Formula & Space group & Case & measured & Theory & Result \\
\hline
FeIr₄AgGa₂ & P4/mmm & - & - & PBEsol & enthalpy of formation 0.0 eV atom⁻¹ \\
potassium oxide & R-3m & - & K2O (Fm-3m): volume = 22.22 Å³/atom (diffraction) & PBEsol & volume 26 A^3/atom \\
α-Fe2O3 & R-3c & - & saturation moment per atom = 0.002 μB (α (hematite), in a saturating field, along perpendicular to [111], weak ferromagnetic moment of canted antiferromagnet) & r2SCAN+rVV10 & net magnetic moment μ 2.0 Bohr magnetons per atom \\
LiLuNiGe & F-43m & at the lattice parameters of LiLuNiSi & - & r2SCAN & net magnetic moment μ 0.0 Bohr magnetons per atom \\
InGaPSb & Pmmm & - & - & PET-OMAD-S (machine-learned potential) & volume 21 A^3/atom \\
SnGe₃Se₂Te₂ & R3m & uniaxial strain ε = -2.25% along [1-100] & - & r2SCAN+rVV10 & volume 26 A^3/atom \\
Mg₂TiHg & P4/mmm & - & - & SG4 & second-order elastic constant C13 52.25 GPa; second-order elastic constant C33 106.9 GPa; second-order elastic constant C44 57.76 GPa; Poisson's ratio (Voigt–Reuss–Hill average) 0.291 \\
Sn₃S₂Se₂Te₂ & P3m1 & - & - & HSE06+D3(BJ) & density of states N(E) averaged over approximately EF ± 0.2 eV 0.133 states/eV per atom \\
Mg₂La₂Sb₂P & I4/mmm & - & - & r2SCAN+D3(BJ)-ATM & volume 28 A^3/atom \\
SrPbSSe & R3m & - & - & r2SCAN & directional harmonic mean hole mass ⟨1/mh*⟩⁻¹ 0.392 m₀; Hill shear modulus 29.68 GPa; Hill Young's modulus EH 74.62 GPa; second-order elastic constant C11 87.36 GPa; second-order elastic constant C12 27.31 GPa \\
Co₂Cu₂Ni₃ & Cm & - & - & PBEsol & calculated band gap Eg 0.0 eV \\
SiS2 & I-42d & at 6 GPa & - & r2SCAN & average electron effective mass 0.40 m₀ \\